Calculated properties

1. In<sub>2</sub>CuAu (Amm2): DFT-r2SCAN lowest q = 0 optical phonon frequency ν<sub>opt</sub> (minus sign if imaginary) 50.70 cm-1
2. Nb3W3Mo3Mn2Fe (Imm2): TM net magnetic moment μ 0.09 μB per atom
3. SrTiF<sub>5</sub> (C2/c), at 6 GPa: DFT-r2SCAN lowest q = 0 optical phonon frequency ν<sub>opt</sub> (minus sign if imaginary) 67.93 cm-1
4. SnWO<sub>5</sub> (Amm2): rMS-RPBEl ΔE<sub>f</sub> -1.56 eV atom⁻¹
5. Ca<sub>2</sub>Mg<sub>4</sub>PdPt<sub>3</sub> (Amm2): PET-OMat-S (machine-learned potential) VRH shear modulus G 22.86 GPa, Young's modulus (Voigt–Reuss–Hill average) 61.76 GPa, Γ-point frequency of the computational cell's topmost phonon branch 330.8 cm-1, enthalpy of mixing ΔH<sub>mix</sub> from the I4/mmm end members CaMg<sub>2</sub>Pt<sub>2</sub> and CaMg<sub>2</sub>Pd<sub>2</sub> 0.464 meV/atom, Poisson's ratio from the Hill-averaged bulk and shear moduli 0.351, longitudinal sound speed in the polycrystalline material 3.813 km s⁻¹
6. ScPt2Ga (I4/mmm): PET-MAD-S 1.6 (machine-learned potential) (remark: without LO-TO splitting) highest-frequency Γ mode without LO–TO splitting 266 cm-1
7. Na<sub>3</sub>YO<sub>3</sub> (Pm-3m): DFT-PBEsol total (electronic + ionic) dielectric constant 12.8
8. CaPd5Si (P4/mmm): optB88-vdW near-Fermi-level density of states (DOS, window half-width ≈ 0.2 eV) 0.318 states/eV per atom
9. CrRh (P4/mmm): DFT-HSE06 ΔE<sub>f</sub> 0.52 eV atom⁻¹
10. Sn2GeSi9 (P3m1): LAK near-Fermi-level density of states (DOS, window half-width ≈ 0.4 eV) 0.081 states/eV per atom
11. ordered Mg<sub>0.25</sub>Cd<sub>0.25</sub>Zn<sub>0.5</sub>S (I-42m): DFT-PBEsol C13 58.61 GPa, C33 92.30 GPa, C44 33.13 GPa, Poisson's ratio from the Hill-averaged bulk and shear moduli 0.341, longitudinal sound speed in the polycrystalline material 5.103 km s⁻¹, polycrystalline transverse sound velocity 2.507 km s⁻¹
12. alpha-Bi2SeO5 (Aem2), +0.8% uniaxial strain along [001]: r2SCAN+D3(BJ) a-axis lattice constant 11.33 Å, b lattice parameter 16.23 Å, unit-cell edge length c 5.524 Å, density 7.544 g/cc, mean nearest-neighbour (NN) spacing 1.928 Å, shortest Bi–X distance (X in the first shell) 2.059 Å [expt.: Bi2SeO5 (Aem2): a = 11.425, b = 16.244, c = 5.487 Å (293 K, diffraction, on the paper's own axes)]